Computed values

[PET-OMAD-S (machine-learned potential)] Zn4Sn3SiP8 (C2): average volume per atom = 21 Å³ per atom
[rVV10] W₂O₃I₄ (C2/m, monoclinic): average volume per atom = 26 Å³ per atom
[EAM (force field)] W₃Ni₂Al₃ (P6̄2m, hexagonal): average volume per atom = 16 Å³ per atom
[r²SCAN] C54 TiGe2 (Fddd): average volume per atom = 16 Å³ per atom [lab value: volume 15.97 Å³/atom (diffraction)]
[LDA] CdI2-type VBr2 (P-3m1) (remark: not the ground state): average volume per atom = 23 Å³ per atom
[PET-OMAD-S (machine-learned potential)] Ti₇Rh (Immm, orthorhombic): average volume per atom = 16 Å³ per atom
[rev-vdW-DF2] Cu₂STe (P4mm, tetragonal): average volume per atom = 19 Å³ per atom
[HSE06] BaSrNCl (R3m, rhombohedral): average volume per atom = 25 Å³ per atom
[HSE06] GdNi4Si (Cmmm): average volume per atom = 14 Å³ per atom
[PBEsol] BaAu₂ZnIn (I4̄m2, tetragonal): average volume per atom = 24 Å³ per atom
[vdW-DF-cx] FeTa₂S₆ (Cm, monoclinic): average volume per atom = 18 Å³ per atom
[optPBE-vdW] Cu₃BiS₄ (P4̄3m, cubic): average volume per atom = 21 Å³ per atom
[r²SCAN] TiPt₈ (I4/mmm, tetragonal): average volume per atom = 15 Å³ per atom [lab value: volume 14.96 Å³/atom (diffraction)]
[PET-MAD-S 1.6 (machine-learned potential)] Cu₂W₂O₇ (P1̄, triclinic): average volume per atom = 12 Å³ per atom
[PBEsol] SrZnO₂ (Cmcm, orthorhombic): average volume per atom = 14 Å³ per atom [lab value: SrZnO2 (Pnma): volume 13.90 Å³/atom (diffraction)]
[N12] Sc3Mn2IrSn3 (Amm2): average volume per atom = 19 Å³ per atom
[MACE-MPA-0 (machine-learned potential)] HfTiFeIr (F4̄3m, cubic): average volume per atom = 16 Å³ per atom
[HSE06] CdGePAs (Cc): average volume per atom = 24 Å³ per atom
[MACE-MPA-0 (machine-learned potential)] Ti6CON (P42nm): average volume per atom = 13 Å³ per atom
[PET-OMat-S (machine-learned potential)] SrNiO₃ (R3̄m, rhombohedral): average volume per atom = 12 Å³ per atom
[PBEsol] IrSbS (Pca2₁, orthorhombic): average volume per atom = 18 Å³ per atom [lab value: volume 18.23 Å³/atom (diffraction)]
[HSE06] Sc4P3Se (Pm-3m): average volume per atom = 19 Å³ per atom
[r2SCAN+rVV10] Sc2PdCu2 (P4/mbm): average volume per atom = 16 Å³ per atom
[r²SCAN] WMn2Si (Cmmm): average volume per atom = 12 Å³ per atom
[r2SCAN+D3(BJ)-ATM] Ti2GeO6 (P42/mnm): average volume per atom = 10 Å³ per atom
[r²SCAN] Sc₅SnBi₄ (I4/m, tetragonal): average volume per atom = 27 Å³ per atom
[r2SCAN+SOC] Pd₂Si (Fm3̄m, cubic): average volume per atom = 15 Å³ per atom [lab value: Pd2Si (P-62m): volume 13.94 Å³/atom (diffraction)]
[PBEsol] Pb₄MgSe₅ (I4, tetragonal): average volume per atom = 27 Å³ per atom
[MACE-MPA-0+D3(BJ) (machine-learned potential)] Na2NiO3 (C2/m): average volume per atom = 10 Å³ per atom
[PET-OMAD-S (machine-learned potential)] MgHfPt2Sb2 (I-42d): average volume per atom = 21 Å³ per atom
[r²SCAN] WC-type HfS: average volume per atom = 17 Å³ per atom
[r2SCAN+rVV10] KBaHgSb (F4̄3m, cubic): average volume per atom = 35 Å³ per atom